DFT results

r²SCAN+D4 gives brannerite-type V2MgO6 an a of 9.271 Å, a cell parameter along the b axis of 3.445 Å, a unit cell dimension c of 6.711 Å and a ∠(a, c) of 112.49 deg. In experiments on it, a = 9.279, b = 3.502, c = 6.731 Å (powder, X-ray diffraction, on the paper's own axes). r²SCANh gives Re2P (space group Pnma, no. 62) an a of 5.505 Å, a cell parameter along the b axis of 2.941 Å and a unit cell dimension c of 10.014 Å. Measurements on it find a = 5.54, b = 2.939, c = 10.04 Å (diffraction, on the paper's own axes). HSEsol predicts that rock-salt SrSe (space group Fm-3m) has an a of 6.204 Å. When SrSe (Fm-3m) is measured, a = 6.232 Å (NaCl type). PBE predicts that CoF2 (space group P42/mnm) has an a of 4.737 Å and a unit cell dimension c of 3.214 Å. In the lab, CoF2 (P42/mnm) shows a = 4.7, c = 3.18 Å (rutile). PBE+D3 gives cerussite (PbCO3) (remark: D3 may have made this false) an a of 6.250 Å, a cell parameter along the b axis of 5.260 Å and a unit cell dimension c of 8.647 Å. In experiments on PbCO3 (Pnma), a = 6.147, b = 5.183, c = 8.499 Å (diffraction, on the paper's own axes). MS2 gives BiTeI (space group P3m1, no. 156) an a of 4.349 Å and a unit cell dimension c of 7.242 Å. Experimentally, it has a = 4.31, c = 6.83 Å (CdI2 type (C6)). rev-vdW-DF2 gives ScF3 (space group Pm-3m, no. 221) an a of 4.043 Å. Experiment gives it a = 4.011 Å (cubic ReO3-type, synchrotron X-ray powder diffraction). r²SCAN0 gives orthorhombic Cr3C2 an a of 5.912 Å, a cell parameter along the b axis of 2.874 Å and a unit cell dimension c of 11.633 Å. As measured, it has a = 5.553 Å (on the paper's own axes). optB88-vdW predicts that Co3S4 (space group Fd-3m, no. 227) has an a of 9.340 Å. Experiment gives it a = 9.401 Å (linnaeite, spinel type, 298 K, X-ray diffraction). SCAN gives CdTmCsTe3 (space group Cmcm, no. 63) an a of 4.467 Å, a cell parameter along the b axis of 17.069 Å and a unit cell dimension c of 11.710 Å. Measurements on CdTmCsTe3 (Cmcm) find a = 4.457, b = 16.824, c = 11.696 Å (293 K, diffraction, on the paper's own axes). vdW-DF-cx gives TaCl5 (space group C2/m, no. 12) an a of 18.698 Å, a cell parameter along the b axis of 17.928 Å, a unit cell dimension c of 5.918 Å and a ∠(a, c) of 90.46 deg. r²SCAN+D4 gives filled skutterudite Fe4CeP12 (space group Im-3, no. 204) an a of 7.735 Å. As measured, Fe4CeP12 (Im-3) has a = 7.786 Å (filled skutterudite, cubic, single crystal, 150 K, synchrotron X-ray azimuthal scan of 002 reflection at 7161.2 eV). r2SCAN gives SnCoTi (space group F-43m, no. 216) an a of 5.933 Å. Measurements on SnCoTi (F-43m) find a = 6.009 Å (diffraction). revTPSS gives beta-MnS (space group F-43m, no. 216) an a of 5.486 Å. In the lab, MnS (F-43m) shows a = 5.611 Å (zincblende). optB88-vdW predicts that Al2SrO4 (space group P21, no. 4) has an a of 5.196 Å, a cell parameter along the b axis of 8.844 Å, a unit cell dimension c of 8.448 Å and a ∠(a, c) of 93.57 deg. When it is measured, a = 8.447, b = 8.816, c = 5.163 Å (diffraction, on the paper's own axes). r²SCAN0 predicts that CdEr2S4 spinel has an a of 11.134 Å. In experiments on it, a = 11.1 Å (experimental value from ICSD). rev-vdW-DF2 predicts that rock-salt LaP has an a of 6.021 Å. As measured, it has a = 6.035 Å (B1). PBEsol predicts that tetragonal CsO2 has an a of 4.322 Å and a unit cell dimension c of 7.168 Å. As measured, it has a = 6.29 Å (CaC2 type, larger face-centred tetragonal cell). r²SCAN+D4 gives rock-salt LaSe (space group Fm-3m) an a of 6.088 Å. As measured, it has a = 6.067 Å (fcc). PBE+D3 predicts that grossite Al4CaO7 has an a of 12.855 Å, a cell parameter along the b axis of 8.906 Å, a unit cell dimension c of 5.460 Å and a ∠(a, c) of 106.05 deg. Measurements on Al4CaO7 (C2/c) find a = 12.886, b = 8.883, c = 5.442 Å (295 K, powder X-ray diffraction, on the paper's own axes). PBEsol gives AsI3 (space group R-3, no. 148) (remark: it relaxed far from the starting structure) an a of 7.080 Å and a unit cell dimension c of 20.170 Å. Measurements on AsI3 (R-3) find a = 7.209, c = 21.436 Å (diffraction). HSE06 predicts that demicheleite-(Br) (BiSBr) (space group Pnma) has an a of 8.234 Å, a cell parameter along the b axis of 4.054 Å and a unit cell dimension c of 10.986 Å. Measurements on BiSBr (Pnma) find a = 8.02, b = 4.01, c = 9.7 Å (diffraction, on the paper's own axes). r2SCAN gives B2 ScIr (space group Pm-3m) an a of 3.211 Å. As measured, ScIr (Pm-3m) has a = 3.205 Å (CsCl type). PBE gives SmPO4 (space group P21/c, no. 14) an a of 6.399 Å, a cell parameter along the b axis of 6.969 Å, a unit cell dimension c of 8.116 Å and a ∠(a, c) of 125.72 deg. In experiments on SmPO4 (P21/c), b = 6.888 Å (diffraction, on the paper's own axes).